* cubic GaAuLi₂ (#216), pressurized to 5 GPa: r2SCAN+SOC (remark: without LO-TO splitting) highest Γ-point phonon frequency 430 cm^-1
* monoclinic MoWGe₂Si₂ (#8), -3% equibiaxial strain in (010), other strain components zero: SevenNet-l3i5 (machine-learned potential) strain energy 41.71 meV per atom, mean in-plane normal stress in the tension-positive convention -16.27 GPa
* monoclinic Cd₄SSe₂Te (#12): RPBE (remark: doubtful: it includes the strain energy of another functional's geometry) formation energy -0.43 eV/atom
* cubic MnPtSb (#216): DFT (PBEsol) average volume per atom 19.3 Å³ per atom; vs lab value: volume 19.86 Å³/atom (diffraction)
* orthorhombic HFeSe₂ (#58), +2.4% equibiaxial strain in (001), other strain components zero: PW91 net magnetization 0.29 μB/atom
* Heusler SnMnNi₂ (#225), (111) biaxial strain, ε = -2.25%: PW91 net magnetization 0.97 μB/atom; vs lab value: unstrained SnMnNi2 (Fm-3m): saturation moment per atom 1.02 μB
* tetragonal FeCa₂SbO₆ (#123): DFT (PBE) DOS within ~0.2 eV of EF 0.300 states/eV per atom, spin polarization ratio near the Fermi energy -63.71 %, largest local spin magnetic moment μ_spin 3.245 μ_B
* rhombohedral Ta₂LiAgO₆ (#146): HSE06@PBE calculated electronic band gap 4.30 eV
* trigonal Zn₃HgCd₂Te₆ (#156): PBE+D3(BJ) (remark: doubtful: it includes the strain energy of another functional's geometry) formation energy -0.41 eV/atom
* AlWN2 (P-3m1): PET-OMat-S (machine-learned potential) average volume per atom 9.4 Å³ per atom
* PbSiCSn (R3m), on the lattice of GeSiCSn: vdW-DF-cx calculated electronic band gap 0.00 eV
* monoclinic Al₆PAs₅ (#6): rSCAN harmonic mean of the directional hole effective masses 0.279 m_e
* orthorhombic WNiO₄ (#65), spins antiparallel between neighbouring (001) planes: optB88-vdW largest local spin magnetic moment μ_spin 1.282 μ_B, relative energy E_rel (FM-initialized state taken as zero) 2.85 meV per Ni atom; vs lab value: WNiO4 (P2/c): ordered moment 2.25 μB (for Ni, by neutron diffraction, on a single crystal)
* tetragonal Y₃Si₆N₁₁ (#100): DFT (PBEsol) calculated smallest direct gap 3.033 eV
* monoclinic Bi₃SbTe₆ (#6): PBE+D3(BJ) shortest Sb nearest-neighbour distance 2.982 angstrom, maximum first-shell Sb–neighbour separation r_max 3.210 angstrom
* cubic Zn₇Co₈RuSb₈ (#225): DFT (PBE) formation energy -0.16 eV/atom
* double perovskite WMgBa₂O₆ (#225), uniaxial strain ∥ [001]: -1.5%: DFT (PBE) total (electronic + ionic) dielectric constant 23.3; vs lab value: unstrained WMgBa2O6 (perovskite, Fm-3m): static permittivity 20 (ceramic, microwave frequency)
* HfMo2N3 (C2/m), C2/m order with 33% unlike pairs: SCAN DOS within ~0.4 eV of EF 0.346 states/eV per atom
* Na4Cl3Br (I4/mmm), +1.5% biaxial strain in the (100) plane: DFT (PBE) strain energy 1.168 meV per atom, mean in-plane normal stress in the tension-positive convention 0.703 GPa
* Co4NiGe (P-6m2), at 2.5 GPa: r2SCAN meta-GGA average volume per atom 11.1 Å³ per atom
* wurtzite GaN (P63mc): DFT (PBEsol) calculated smallest direct gap 1.901 eV; vs lab value: band gap 3.34 eV
* hexagonal ordered W₀.₂₅Mo₀.₇₅S₂ (#194): PBE+D3(BJ) (remark: doubtful) CBM effective mass 0.61 m_e
* cubic InSe (#225), at the lattice parameters of InTe: DFT (PBEsol) DOS within ~0.2 eV of EF 0.600 states/eV per atom, C12 27.14 GPa
* orthorhombic K₂Te₃ (#62), sheared by +3.6% between the [010] and [001] axes: DFT (PBEsol) CBM effective mass 0.22 m_e
* rhombohedral TiCdO₃ (#167): DFT (PBEsol) formation energy -2.31 eV/atom; vs lab value: TiCdO3 (R-3): formation enthalpy -1231 kJ/mol (298 K, Barin's thermochemical tables)
* cubic Ru₃Ta (#221): DFT (PBE) C44 172.4 GPa, Poisson's ratio (Voigt–Reuss–Hill average) 0.297, longitudinal sound velocity vl (polycrystalline) 5.766 km/s, speed of sound (shear waves, polycrystal) 3.098 km/s, elastic Debye temperature θD 419.5 K
* B20 CoSi, sheared by +3% between the [001] and [110] axes: MACE-MPA-0+D3(BJ) (machine-learned potential) strain energy 4.357 meV per atom, shear stress σs 4.437 GPa
* ilmenite CdSnO3 (R-3), +1.5% uniaxial strain along [0001]: DFT-LDA calculated smallest direct gap 1.265 eV; vs lab value: unstrained CdSnO3 (ilmenite, R-3): band gap 3.07 eV
* orthorhombic NiPtFeMn (#47), (010) biaxial strain, ε = +0.8%: DFT (PBE) net magnetization 1.78 μB/atom
* trigonal PtRhCu₂ (#156): MACE-MPA-0 (machine-learned potential) bulk modulus B0 179 GPa
* hexagonal ordered Pt₂Ge₀.₅Si₀.₅ (#174): DFT (PBEsol) DOS within ~0.4 eV of EF 0.200 states/eV per atom
* trigonal InYN₂ (#156): r2SCAN meta-GGA ΔE relative to the P-3m1 configuration -8.591 meV per atom